## Mn₄NI₅ (I4̄, #82)
r²SCAN+U+rVV10 results
formation energy: -0.6 eV per atom

## matlockite-type lead fluorobromide
DFT (r2SCAN) results
density: 7.53 g/cm³
energy above competing phases: -38 meV/atom
cohesive energy: 3.52 eV/atom

## K₂RhS₂ (Immm, #71)
DFT (r2SCAN) results
largest atomic moment: 0.50 μB
magnetisation: 0.00 T
lead of parallel spins over the best other order: -1 meV per magnetic atom

## La₂O₂(CO₃) (lanthanum oxycarbonate) (Ama2, #40)
DFT (r2SCAN) results
formation energy: -3.0 eV per atom

## CsKAu₂S₄ (P4/m, #83)
DFT (r2SCAN) results
formation energy: -0.7 eV per atom

## Zn₂AsI (I4̄2d, #122)
hybrid DFT (HSE06) results
computed band gap: 2.3 eV

## Li₂ZrS₃ (C2/c, #15)
DFT (PBE) results
formation energy: -1.5 eV per atom

## V₄C₂N (C2/c, #15)
DFT (r2SCAN) results
density: 5.82 g/cm³
energy above competing phases: 46 meV/atom
cohesive energy: 6.34 eV/atom
states at Fermi level: 0.54 per eV per atom

## WNiIr(001) surface (Imm2, #44), ISPIN = 1
DFT (r2SCAN) results
surface energy: 3.0 J/m²

## RbMo₂O₆ (Cmmm, #65)
DFT (r2SCAN) results
density: 4.74 g/cm³
energy above competing phases: 27 meV/atom
cohesive energy: 5.39 eV/atom
states at Fermi level: 0.14 per eV per atom

## Y₂NiAu (Fm3̄m, #225)
DFT (r2SCAN) results
density: 8.45 g/cm³
energy above competing phases: 89 meV/atom
cohesive energy: 4.66 eV/atom
states at Fermi level: 0.71 per eV per atom

## ZnBe₂N₂ (P6₃mc, #186)
DFT (r2SCAN) results
computed band gap: 2.8 eV

## LiYScIr (F4̄3m, #216)
DFT (r2SCAN) results
computed band gap: 0.0 eV

## NiCoO₃ (R3̄, #148)
r²SCAN+rVV10 results
states at Fermi level: 0.362 per eV per atom

## MnReO₄ (C2/m, #12)
r²SCAN+U results
volume: 11 Å³ per atom

## Ba₃FeOsO₇ (I4mm, #107), transition: Néel
r²SCAN linear response, Monte Carlo results
Néel temperature by linear response: 429 K

## CsCaCl3 (Cmcm)
DFT (PBE) results
net magnetic moment: 0.0 μB per atom

## Ba₂CuSbO₆ (Fm3̄m, #225)
DFT (r2SCAN) results
formation energy: -2.0 eV per atom

## AgZnF₃ (Pm3̄m, #221)
hybrid DFT (HSE06) results
formation energy: -1.9 eV per atom

## Fe2O3 (Pna21)
hybrid DFT (HSE06) results
computed band gap: 3.3 eV
observed: Fe2O3 (Pna21): band gap = 2.1 eV (film, Tauc plot)

## HoAu₄ (Pnma, #62)
DFT (PBE) results
volume: 20 Å³ per atom
observed: HoAu4 (I4/m): volume = 18.48 Å³/atom (diffraction)

## hexagonal gadolinium chloride
DFT (r2SCAN) results
volume: 25 Å³ per atom
observed: volume = 24.09 Å³/atom (diffraction)

## ScSeBr (Pmmn, #59)
hybrid DFT (HSE06) results
computed band gap: 2.4 eV

## Sr₂TiVO₆ (P4/mmm, #123)
DFT (r2SCAN) results
volume: 12 Å³ per atom